Computed values

Q: What does DFT-HSE06 give for SrGa12O19 (strontium hexagallate) [P63/mmc]?
A: The calculated minimum direct energy gap is 4.02 eV.

Task: estimate the DFT-HSE06 result for CsLiCrO4 (cesium lithium chromate) [P21/c].
Answer: calculated minimum direct energy gap 4.54 eV

Q: What does r²SCAN+rVV10 give for Pb3CdSe4 [R-3m]?
A: The calculated minimum direct energy gap is 0.73 eV.

Q: What does DFT-HSE06 give for Rb2S [Pnma]?
A: The calculated minimum direct energy gap is 3.11 eV and the calculated energy gap including spin-orbit interaction is 3.11 eV.

Task: estimate the DFT-HSE06 result for Mg2CdZn2Te5 [C2].
Answer: calculated minimum direct energy gap 2.53 eV

Task: estimate the DFT-HSE06 result for CuCdGaS3 [Cc].
Answer: calculated minimum direct energy gap 1.75 eV

Task: estimate the DFT-HSE06 result for Cs3AuSn4 [Pmmn].
Answer: calculated minimum direct energy gap 1.23 eV

In experiments on RbBe2(BO3)F2 (R32), the optical gap is 7.75 eV (UV absorption edge).
Q: What does DFT-HSE06 give for RbBe2(BO3)F2 (RBBF) [R32]?
A: The calculated minimum direct energy gap is 8.16 eV.

Task: estimate the DFT-HSE06 result for SrPd3O6 [Cmmm].
Answer: calculated minimum direct energy gap 1.08 eV

Experiment gives ZnSiAs2 (I-42d) a smallest direct gap of 2.12 eV (300 K, reflectance spectra).
Task: estimate the DFT-HSE06 result for chalcopyrite zinc silicon arsenide [I-42d].
Answer: calculated minimum direct energy gap 1.75 eV

As measured, Al2Te3 (hexagonal, P63mc) has a band gap of 2.3 eV.
Q: What does DFT-HSE06 give for Al2Te3 (aluminum telluride) [Cc]?
A: The calculated minimum direct energy gap is 2.28 eV.

Task: estimate the DFT-HSE06 result for Sr3GeO [Pnma].
Answer: calculated minimum direct energy gap 0.73 eV

Task: estimate the r²SCAN+U result for ZnVO(SeO3)2 [P21/c].
Answer: calculated minimum direct energy gap 1.94 eV

Task: estimate the DFT-HSE06 result for Hg2BeTe3 [Cmc21].
Answer: calculated minimum direct energy gap 1.21 eV

Q: What does DFT-HSE06 give for CdAs2 (cadmium diarsenide) [Pna21]?
A: The calculated minimum direct energy gap is 1.66 eV.

Task: estimate the DFT-HSE06 result for In2MoO6 [P42/mnm].
Answer: calculated minimum direct energy gap 2.33 eV

Measurements on BaSe3 (P-421m) find a smallest direct gap of 1.7 eV (powder, optical absorption edge) and a density of 5.52 g/cm³ (BaS3 type, X-ray powder diffraction).
Q: What does DFT-HSE06 give for BaSe3 (barium triselenide) [P-421m]?
A: The calculated minimum direct energy gap is 1.99 eV, the calculated density is 5.38 g/cc and the decomposition energy ΔEd (compound minus competing phases) is 1 meV per atom.

Q: What does r²SCAN+U give for YCu2O4 [C2/c]?
A: The calculated minimum direct energy gap is 0.84 eV.

Task: estimate the DFT-HSE06 result for RbAs [P212121].
Answer: calculated minimum direct energy gap 1.24 eV, calculated density 3.75 g/cc and decomposition energy ΔEd (compound minus competing phases) -31 meV per atom

Q: What does HSEsol give for half-Heusler LiGaSi?
A: The calculated minimum direct energy gap is 1.77 eV, the calculated density is 3.52 g/cc and the decomposition energy ΔEd (compound minus competing phases) is 21 meV per atom.

Task: estimate the DFT-r2SCAN result for Zn2SnSe4 [I-42m].
Answer: calculated minimum direct energy gap 1.47 eV

Q: What does DFT-HSE06 give for CaCu2O4 [I41/a]?
A: The calculated minimum direct energy gap is 2.31 eV.

Q: What does DFT-HSE06 give for C6N4 (tetracyanoethylene) [P42/mnm]?
A: The calculated minimum direct energy gap is 3.96 eV, the calculated density is 1.00 g/cc and the decomposition energy ΔEd (compound minus competing phases) is 686 meV per atom.

Task: estimate the DFT-HSE06 result for SnGe3Te4 [R3m].
Answer: calculated minimum direct energy gap 0.22 eV

Experimentally, Cu2ZnGeS4 (I-4) has a band gap of 2.25 eV (single crystal, spectroscopic ellipsometry at room temperature) and a band gap of 2.11 eV (10 K, optical transmission). Experimentally, Cu2ZnGeS4 (orthorhombic, Pmn21) has a density of 4.34 g/cm³ (experimental density).
Task: estimate the r²SCANh result for kesterite copper zinc germanium sulfide [I-4].
Answer: calculated minimum direct energy gap 1.82 eV, calculated energy gap including spin-orbit interaction 1.81 eV, calculated density 4.40 g/cc and decomposition energy ΔEd (compound minus competing phases) -16 meV per atom

Q: What does DFT-HSE06 give for CdSnAsP [I212121]?
A: The calculated minimum direct energy gap is 0.68 eV and the calculated energy gap including spin-orbit interaction is 0.63 eV.

Q: What does HSEsol give for Zn2SnGeSb4 [I-4]?
A: The calculated minimum direct energy gap is 0.57 eV, the calculated density is 5.76 g/cc and the decomposition energy ΔEd (compound minus competing phases) is 14 meV per atom.

Task: estimate the HSE06+D3 result for CNI [R3m].
Answer: calculated minimum direct energy gap 4.72 eV, calculated density 2.97 g/cc and decomposition energy ΔEd (compound minus competing phases) 716 meV per atom

Q: What does PBE0 give for CaHfBr6 [P-31m]?
A: The calculated minimum direct energy gap is 4.77 eV, the calculated energy gap including spin-orbit interaction is 4.75 eV, the calculated density is 3.31 g/cc and the decomposition energy ΔEd (compound minus competing phases) is 18 meV per atom.

Task: estimate the DFT-HSE06 result for NaPaO3 [Pm-3m].
Answer: calculated minimum direct energy gap 4.69 eV

Task: estimate the r²SCANh result for Al2BP3O12 [P63/m].
Answer: calculated minimum direct energy gap 7.94 eV, calculated density 3.02 g/cc and decomposition energy ΔEd (compound minus competing phases) 13 meV per atom

Q: What does DFT-HSE06 give for BeGeP2 [I-42d]?
A: The calculated minimum direct energy gap is 1.92 eV and the calculated energy gap including spin-orbit interaction is 1.58 eV.